r²SCAN shifted to the HSE06 gap predicts that CuV4O11 (Cm) has a refractive index in the long-wavelength limit of 2.38, an electronic part of the relative permittivity (εel) of 5.68, a n at 589 nm of 2.52, a zero-frequency electronic birefringence Δn(0) of 0.140, a Δn(589 nm) of 0.153 and an absorption threshold for vertical transitions at α = 1 μm⁻¹ of 2.83 eV.
r²SCAN shifted to the HSE06 gap gives SrCu2(BO3)2 (I-42m) a refractive index in the long-wavelength limit of 1.73, an electronic part of the relative permittivity (εel) of 3.00, a n at 589 nm of 1.76, a zero-frequency electronic birefringence Δn(0) of 0.210, a Δn(589 nm) of 0.241 and an Abbe number Vd of 31.
r²SCAN+rVV10 shifted to the HSE06 gap predicts that C18H14O2S2 (P-1) has a refractive index in the long-wavelength limit of 2.70, an electronic part of the relative permittivity (εel) of 7.28, a zero-frequency electronic birefringence Δn(0) of 2.311, a Δn(589 nm) of 1.459, an absorption threshold for vertical transitions at α = 1 μm⁻¹ of 1.60 eV and a theoretical excess of the optical onset over the energy gap of 0.31 eV.
In experiments on MgGa2Se4 (I-4), the size of the birefringence is 0.048 (at 546 nm, polarizing microscope with Berek compensator). r²SCAN+rVV10 shifted to the HSE06 gap predicts that MgGa2Se4 (I-42m) has a refractive index in the long-wavelength limit of 2.46, an electronic part of the relative permittivity (εel) of 6.05, a n at 589 nm of 2.66, a zero-frequency electronic birefringence Δn(0) of 0.013, a Δn(589 nm) of 0.045 and an absorption threshold for vertical transitions at α = 1 μm⁻¹ of 2.29 eV.
r²SCAN shifted to the HSE06 gap+SOC gives NaSrBiSe3 (No. 11) a refractive index in the long-wavelength limit of 2.86, an electronic part of the relative permittivity (εel) of 8.17, a n at 589 nm of 3.60, a zero-frequency electronic birefringence Δn(0) of 0.188, a Δn(589 nm) of 0.651 and an absorption threshold for vertical transitions at α = 1 μm⁻¹ of 1.81 eV.
r²SCAN+rVV10 shifted to the HSE06 gap gives C8H20N6O4S2 (No. 2) a refractive index in the long-wavelength limit of 1.71, an electronic part of the relative permittivity (εel) of 2.94, a n at 589 nm of 1.74, a zero-frequency electronic birefringence Δn(0) of 0.261, a Δn(589 nm) of 0.290 and an Abbe number Vd of 35.
r²SCAN shifted to the HSE06 gap predicts that BeV2O6 (No. 15) has a refractive index in the long-wavelength limit of 1.92, an electronic part of the relative permittivity (εel) of 3.69, a n at 589 nm of 1.99, a zero-frequency electronic birefringence Δn(0) of 0.135, a Δn(589 nm) of 0.146 and an Abbe number Vd of 19.
r²SCAN shifted to the HSE06 gap predicts that CaBe2P2 (No. 164) has a refractive index in the long-wavelength limit of 2.90, an electronic part of the relative permittivity (εel) of 8.38, a n at 589 nm of 3.21, a zero-frequency electronic birefringence Δn(0) of 0.125, a Δn(589 nm) of 0.204 and an absorption threshold for vertical transitions at α = 1 μm⁻¹ of 2.56 eV.
r²SCAN shifted to the HSE06 gap predicts that Rb6TeO6 (No. 148) has a refractive index in the long-wavelength limit of 1.74, an electronic part of the relative permittivity (εel) of 3.01, a n at 589 nm of 1.78, a zero-frequency electronic birefringence Δn(0) of 0.002, a Δn(589 nm) of 0.002 and an Abbe number Vd of 22.
r²SCAN+rVV10 shifted to the HSE06 gap predicts that C7H5BrO2 (P21/c) has a refractive index in the long-wavelength limit of 1.89, an electronic part of the relative permittivity (εel) of 3.57, a n at 589 nm of 1.97, a zero-frequency electronic birefringence Δn(0) of 0.310, a Δn(589 nm) of 0.344 and an Abbe number Vd of 12.
r²SCAN+rVV10 shifted to the HSE06 gap predicts that BaPbTeSe (No. 123) has a refractive index in the long-wavelength limit of 3.33, an electronic part of the relative permittivity (εel) of 11.1, a n at 589 nm of 5.34, a zero-frequency electronic birefringence Δn(0) of 0.431, a Δn(589 nm) of 1.730 and an absorption threshold for vertical transitions at α = 1 μm⁻¹ of 1.74 eV.
r²SCAN+rVV10 shifted to the HSE06 gap gives Pb2CdS3 (No. 44) a refractive index in the long-wavelength limit of 3.27, an electronic part of the relative permittivity (εel) of 10.7, a n at 589 nm of 3.89, a zero-frequency electronic birefringence Δn(0) of 0.066, a Δn(589 nm) of 0.105 and an absorption threshold for vertical transitions at α = 1 μm⁻¹ of 1.58 eV.
r²SCAN+rVV10 shifted to the HSE06 gap predicts that SrSmCuTe3 (No. 63) has a refractive index in the long-wavelength limit of 2.88, an electronic part of the relative permittivity (εel) of 8.32, a n at 589 nm of 3.34, a zero-frequency electronic birefringence Δn(0) of 0.082, a Δn(589 nm) of 0.085 and an absorption threshold for vertical transitions at α = 1 μm⁻¹ of 1.62 eV.
r²SCAN+U shifted to the HSE06 gap predicts that cubic perovskite AgNiF3 (No. 221) has a refractive index in the long-wavelength limit of 1.68, an electronic part of the relative permittivity (εel) of 2.83, a n at 589 nm of 1.71, an Abbe number Vd of 41, an absorption threshold for vertical transitions at α = 1 μm⁻¹ of 4.31 eV and a theoretical excess of the optical onset over the energy gap of 0.70 eV.
r²SCAN+rVV10 shifted to the HSE06 gap predicts that K2Tl2SnCl6 (No. 12) has a refractive index in the long-wavelength limit of 1.89, an electronic part of the relative permittivity (εel) of 3.58, a n at 589 nm of 1.97, a zero-frequency electronic birefringence Δn(0) of 0.059, a Δn(589 nm) of 0.085 and an Abbe number Vd of 16.
r²SCAN+rVV10 shifted to the HSE06 gap predicts that HfGeCl6 (No. 163) has a refractive index in the long-wavelength limit of 2.01, an electronic part of the relative permittivity (εel) of 4.05, a n at 589 nm of 2.09, a zero-frequency electronic birefringence Δn(0) of 0.120, a Δn(589 nm) of 0.152 and an Abbe number Vd of 18.
r²SCAN shifted to the HSE06 gap gives Ba2VSe3F2 (No. 62) a refractive index in the long-wavelength limit of 2.26, an electronic part of the relative permittivity (εel) of 5.11, a n at 589 nm of 2.49, a zero-frequency electronic birefringence Δn(0) of 0.142, a Δn(589 nm) of 0.145 and an absorption threshold for vertical transitions at α = 1 μm⁻¹ of 2.05 eV.
r²SCAN+rVV10 shifted to the HSE06 gap predicts that SrGdCuTeS2 (No. 63) has a refractive index in the long-wavelength limit of 2.54, an electronic part of the relative permittivity (εel) of 6.47, a n at 589 nm of 2.79, a zero-frequency electronic birefringence Δn(0) of 0.114, a Δn(589 nm) of 0.188 and an absorption threshold for vertical transitions at α = 1 μm⁻¹ of 2.45 eV.
r²SCAN+rVV10 shifted to the HSE06 gap gives Ru(HF2)F4 (No. 2) a refractive index in the long-wavelength limit of 1.76, an electronic part of the relative permittivity (εel) of 3.10, a n at 589 nm of 1.81, a zero-frequency electronic birefringence Δn(0) of 0.247, a Δn(589 nm) of 0.287 and an Abbe number Vd of 17.
r²SCAN shifted to the HSE06 gap predicts that Fr4Ca3H10 (I4/mmm) has a refractive index in the long-wavelength limit of 1.80, an electronic part of the relative permittivity (εel) of 3.25, a n at 589 nm of 1.86, a zero-frequency electronic birefringence Δn(0) of 0.001, a Δn(589 nm) of 0.003 and an Abbe number Vd of 20.
r²SCAN shifted to the HSE06 gap gives KCoZrS3 (P21/m) a refractive index in the long-wavelength limit of 2.73, an electronic part of the relative permittivity (εel) of 7.43, a n at 589 nm of 2.88, a zero-frequency electronic birefringence Δn(0) of 0.737, a Δn(589 nm) of 0.692 and an absorption threshold for vertical transitions at α = 1 μm⁻¹ of 1.17 eV.
r²SCAN+rVV10 shifted to the HSE06 gap gives C13H15N3O3 (No. 9) a refractive index in the long-wavelength limit of 1.78, an electronic part of the relative permittivity (εel) of 3.18, a n at 589 nm of 1.84, a zero-frequency electronic birefringence Δn(0) of 0.328, a Δn(589 nm) of 0.379 and an Abbe number Vd of 20.
r²SCAN shifted to the HSE06 gap gives CaGa4O7 (C2/c) a refractive index in the long-wavelength limit of 1.72, an electronic part of the relative permittivity (εel) of 2.97, a n at 589 nm of 1.75, a zero-frequency electronic birefringence Δn(0) of 0.031, a Δn(589 nm) of 0.032 and an Abbe number Vd of 42.
r²SCAN+rVV10 shifted to the HSE06 gap predicts that LiGeSbF6 (No. 143) has a refractive index in the long-wavelength limit of 1.67, an electronic part of the relative permittivity (εel) of 2.78, a n at 589 nm of 1.69, a zero-frequency electronic birefringence Δn(0) of 0.072, a Δn(589 nm) of 0.082 and an Abbe number Vd of 36.